DFT results

Calculations on Co3Ge2Se2 (R-3m) (-1.2% uniaxial strain along [0001]) with DFT-PBEsol yield a cell parameter a of 5.160 Å, a lattice parameter c of 12.92 Å, a mass density of 8.030 g/cc, a nearest-neighbor distance averaged over all atoms of 2.339 Å, a shortest center-to-vertex distance in the Co coordination polyhedron of 2.235 Å and a maximum first-shell bond length around cobalt of 2.235 Å.

With DFT-PBEsol, we obtain for a 2D slab of SbInSeTe<sub>2</sub> a cell parameter a of 4.147 Å, a nearest-neighbor distance averaged over all atoms of 2.907 Å and a thickness t measured between outermost atomic centres of 6.754 Å.

Calculations on In2PAs (Cm) with DFT-PBE yield a cell parameter a of 14.24 Å, a unit cell dimension b of 4.292 Å, a lattice parameter c of 7.440 Å, a mass density of 4.978 g/cc, a nearest-neighbor distance averaged over all atoms of 2.607 Å and a β (conventional cell) of 100.0 °.

With DFT-PBEsol, we obtain for rhombohedral intermetallic LaRh<sub>3</sub> (#166) a cell parameter a of 5.274 Å, a lattice parameter c of 26.31 Å, a mass density of 10.55 g/cc, a nearest-neighbor distance averaged over all atoms of 2.726 Å, a shortest center-to-vertex distance in the Rh coordination polyhedron of 2.607 Å and a maximum first-shell bond length around rhodium of 2.716 Å. In the lab, it shows a = 5.326, c = 26.46 Å (diffraction).